Simulation summary

Crystal, Symmetry, measured, Theory, Volume [A^3/atom]
FeF3, P6322, FeF3 (R-3c): volume = 12.98 Å³/atom (diffraction), r²SCAN+U, 12
intermetallic ThZr3Pt4, "Cm, No. 8", -, DFT-r2SCAN, 20
strontium boride Sr2B, "I4/mmm, No. 139", -, DFT-r2SCAN, 39
thallium zirconium fluoride TlZr3F13, "P-3m1, No. 164", -, r²SCAN+rVV10, 14
copper zinc oxide Cu3Zn2O5, "P2/m, No. 10", -, DFT-r2SCAN, 11
Fe4S2Se3Sn, "C2/c, No. 15", -, r²SCAN+rVV10, 22
FeNi2Al3As2, Pc, -, DFT-r2SCAN, 17
actinium osmium oxide Ac6OsO12, "R-3, No. 148", -, DFT-r2SCAN, 18
La5Ni3Fe3O18, Cm, -, r²SCAN+U, 12
hafnium nickel boride Hf4NiB, "P4/mcc, No. 124", -, DFT-r2SCAN, 17
magnesium tungsten oxide MgW2O6, "Pmn21, No. 31", -, r²SCAN+U, 12
chromium tantalum oxide CrTaO4, "Pmmm, No. 47", -, DFT-r2SCAN, 11
tantalum cobalt boride TaCo3B2, "P63/mmc, No. 194", -, DFT-r2SCAN, 10
bismuth zirconium tin sulfide Bi2ZrSnS6, "P21/m, No. 11", -, r²SCAN+rVV10, 24
titanium cobalt silicide Ti2Co3Si, "P63/mmc, No. 194", -, DFT-r2SCAN, 12
CuSn3As5, Cm, -, r²SCAN+rVV10, 25